DFT results

CaMg6Pt3 (space group P-6m2) / r2SCAN / volume: 20.6 A^3/atom
Tl2CdGeTe4 (space group I-42m) / HSEsol / volume: 30.9 A^3/atom; vs expt.: volume 31.08 Å³/atom (175 K, diffraction)
Sm-Pt-Al compound Sm3Pt4Al4 (space group Immm) / PBE / heat of formation: -1.10 eV per atom
ruthenium zinc germanide RuZnGe (space group Fdd2) / r2SCAN / magnetic moment: 0.00 Bohr magnetons per atom
Ti-Cd compound Ti3Cd2 (space group I4/mmm) / r²SCAN+rVV10 / volume: 18.2 A^3/atom
europium copper silicide EuCuSi (space group Pnma) / r2SCAN / bulk modulus B: 68 GPa
Zn2P2Se6 (space group P-31m) / r²SCAN+rVV10 / heat of formation: -0.38 eV per atom
Co(OH)2 (space group P212121) / r2SCAN / density: 2.95 g/cm3 / formation energy with respect to competing phases: 55 meV atom⁻¹ / cohesive energy: 4.07 eV per atom; vs expt.: Co(OH)2 (β, C6 type, P-3m1): density 3.81 g/cm³
Ba-Ir-Cd compound BaIrCd2 (space group Cmcm) / r2SCAN / magnetic moment: 0.00 Bohr magnetons per atom
mercury rhenium fluoride HgReF6 (space group R-3) / r2SCAN / density: 7.02 g/cm3 / formation energy with respect to competing phases: 47 meV atom⁻¹ / cohesive energy: 3.71 eV per atom
scandium platinum germanide ScPtGe (space group Pnma) / PBEsol, Reuss's bound at 300 K / Reuss lower bound on the bulk modulus at room temperature from GGA-PBEsol: 128 GPa
Ni-Cu-Zn compound NiCu2Zn (space group I-4m2) / r2SCAN / bulk modulus B: 166 GPa
Tl3SbS3 (space group R3m) / HSEsol / theoretical band-gap energy: 1.87 eV; vs expt.: band gap 1.78 eV (optical spectroscopy)
Y2Al (space group Pnma) / r2SCAN / magnetic moment: 0.00 Bohr magnetons per atom
Cs2BrCl (space group P4/mmm) / r²SCAN+rVV10 / theoretical smallest valence-to-conduction band separation at the same k-point: 5.36 eV
BaLa2Ni2O7 (space group I4/mmm) / r²SCAN+rVV10 (remark: the magnetic order is undecided) / highest magnetic moment on any atom: 1.02 μB / magnetisation μ0M: 0.15 T / magnitude of the spin polarization at the Fermi level: 100 % / FM stabilisation energy against the most favourable competing order: 0.0 meV per magnetic atom
Sc2FeCoC2 (space group P42/mcm) / r2SCAN / magnetic moment: 0.00 Bohr magnetons per atom
barium lutetium sulfide Ba2Lu2S5 (space group Cmcm) / HSE06 / theoretical smallest valence-to-conduction band separation at the same k-point: 2.53 eV
Cs2NaBiCl6 (space group Fm-3m) / r2SCAN / bulk modulus B: 21 GPa
cubic FeS2, non-spin-polarized / r2SCAN / density: 5.05 g/cm3 / cohesive energy: 4.03 eV per atom; vs expt.: FeS2 (Pa-3): density 5 g/cm³ (298 K), cohesive energy 1152.1 kJ/mol (standard enthalpy of atomisation at 298 K)
europium tantalum tungsten boride EuTaW4B4 (space group P4/m) / r2SCAN / highest magnetic moment on any atom: 6.38 μB / magnetisation μ0M: 0.00 T / magnitude of the spin polarization at the Fermi level: 0.0 % / FM stabilisation energy against the most favourable competing order: -6 meV per magnetic atom
uranium titanium bismuth antimonide U3TiBi3Sb2 (space group P6_3/mcm) / r2SCAN / density: 11.15 g/cm3 / formation energy with respect to competing phases: 10 meV atom⁻¹ / cohesive energy: 4.17 eV per atom / Fermi-level density of states: 0.56 per eV per atom
barium strontium niobium oxide Ba2SrNb2O8 (space group C2/m) / r2SCAN / volume: 16.7 A^3/atom
magnesium cobalt nickel silicide Mg4CoNi3Si4 (space group Pm) / r2SCAN / density: 4.64 g/cm3 / formation energy with respect to competing phases: 29 meV atom⁻¹ / cohesive energy: 4.07 eV per atom / Fermi-level density of states: 0.31 per eV per atom